Calculated properties

With DFT (LDA), we obtain for the point defect $\mathrm{As_{Si}}$ in orthorhombic Ta$_{2}$Si in Ibam (1-in-8 doping, with -1% equibiaxial strain parallel to (100)) a lattice constant a of 6.032 Å, a lattice constant b of 6.164 Å, a lattice constant c of 4.959 Å, a mean distance from the doped site to its 10 nearest neighbours of 2.602 Å and a change in volume per atom of 0.189 %.
Calculations on tetragonal Nb$_{2}$ScLaO$_{8}$ in I-4 with DFT-r2SCAN yield a volume of 12.5 Å³/atom.
Calculations on rock-salt InN with RPBE yield a volume of 13.6 Å³/atom. Measurements on InN (P63mc) find a volume of 15.39 Å³/atom (diffraction).
With rev-vdW-DF2, we obtain for the point defect $\mathrm{O_{S}}$ in tetragonal ThSiS in I4/mmm (1 in every 10 substituted) (remark: doubtful) a density of states within about 0.4 eV of the Fermi level of 0.205 states/eV per atom.
Calculations on monoclinic WTa (010) in P2/m (15.9 Å thick film) with DFT-r2SCAN yield a mean distance to the nearest neighbour of 2.726 Å, a distance between the film's outermost nuclei of 13.71 Å and a shortest distance between two atoms of 2.673 Å.
Calculations on trigonal SnO$_{2}$ (0001) in P3$_{2}$21 (8.3 Å thick film) with DFT-PBEsol yield a mean distance to the nearest neighbour of 1.950 Å, a distance between the film's outermost nuclei of 6.095 Å and a shortest distance between two atoms of 1.916 Å.
Calculations on rhombohedral Al$_{5}$P$_{2}$As$_{3}$ (11-20) in R3m (4.0 Å thick film) with SevenNet-l3i5 (machine-learned potential) yield a surface energy of 0.63 J/m2.
Calculations on an isolated sheet of rhombohedral BiI$_{3}$ (number of layers: 2) with PBE0@PBE yield an electron affinity of 3.42 eV.
Calculations on monoclinic Al$_{5}$GaP$_{6}$ in Cm with DFT-PBE yield a computed widest gap near the Fermi level of 1.846 eV and a computed gap between filled and empty levels of 1.846 eV.
Calculations on zinc-blende BN (110) (7.7 Å thick film) with WC yield an electron affinity of 4.34 eV. Experiment gives BN (cubic, F-43m) an electron affinity of -0.3 eV.
Calculations on trigonal InBP$_{2}$ (11-20) in P3m1 (7.3 Å thick film) with WC (remark: doubtful: it includes the strain energy of another functional's geometry) yield a surface energy of 0.16 J/m2.
Calculations on rhombohedral FeBiLaScO$_{6}$ in R3 with DFT-PBE (remark: not the ground state) yield a net moment of 0.50 μB/atom.
Calculations on hexagonal CdTe (10-10) (15.9 Å thick film) with DFT-r2SCAN (remark: doubtful: it includes the strain energy of another functional's geometry) yield a surface energy of 0.24 J/m2.
Calculations on an isolated sheet of hexagonal MoSTe in P6$_{3}$mc (number of layers: 2) with PBE+D3(BJ) (remark: doubtful) yield a work function of 3.28 eV.
Calculations on Zr substituting for Sn in SnOS in P213 (1 in 8) with PET-OMat-S (machine-learned potential) yield a substitution energy of -4.98 eV.
With DFT-HSE06, we obtain for rhombohedral Al$_{2}$AsSb (11-20) in R3m (12.7 Å thick film) an ionization energy of 5.38 eV.
With DFT-PBEsol, we obtain for gamma-MoC in P-6m2 a volume of 10.1 Å³/atom.
Calculations on monoclinic Na$_{3}$CsO$_{2}$ (100) in C2/m (13.4 Å thick film) with DFT (LDA) yield an ionization energy of 2.68 eV.
Calculations on the point defect $\mathrm{As_{Te}}$ (next to 3 Sb) in rhombohedral GeSb$_{2}$Te$_{4}$ in R3m (1 in every 16 substituted) with rev-vdW-DF2 yield a substitution energy of 0.31 eV.
Calculations on Cd₄STeSe₂ in Pm with DFT (LDA) yield a shear modulus (Hill average) of 16.31 GPa, a Young's modulus (Hill average) of 44.65 GPa, a highest zone-centre vibration of the computed cell of 272.4 cm⁻¹, an energy of mixing from Cd4SSe3 and Cd4STe3 in the Pmm2 structure of 7.021 meV/atom, a Poisson's ratio (Hill average) of 0.369 and a longitudinal speed of sound in a polycrystal of 3.698 km/s.
Calculations on rhombohedral Sc$_{2}$O$_{3}$ in R-3c with DFT (LDA) yield an elastic constant C44 of 92.44 GPa, a Poisson's ratio (Hill average) of 0.308, a longitudinal speed of sound in a polycrystal of 8.819 km/s, a transverse speed of sound in a polycrystal of 4.642 km/s and an elastic Debye temperature of 690.5 K. Experimentally, Sc2O3 (Ia-3) has a Poisson's ratio of 0.288 (polycrystal, 99.8% dense, ultrasonic pulse-echo), a longitudinal speed of sound of 8.8 km/s (at room temperature, by ultrasonic pulse-echo, on a polycrystal) and a transverse speed of sound of 4.8 km/s (at room temperature, by ultrasonic pulse-echo, on a polycrystal).
Calculations on cubic SnAuLu (110) in F-43m (4.6 Å thick film) with DFT-PBE yield an ionization energy of 3.58 eV.
Calculations on the (010) surface of CoNiCuAl3 in Amm2 (6.1 Å film) with DFT-r2SCAN yield a work function of 4.75 eV.
Calculations on the neutral point defect $\mathrm{B_{i}}$ in orthorhombic Al$_{6}$Fe in Cmcm (28-atom host supercell) with revTPSS yield a density of states within about 0.4 eV of the Fermi level of 0.370 states/eV per atom.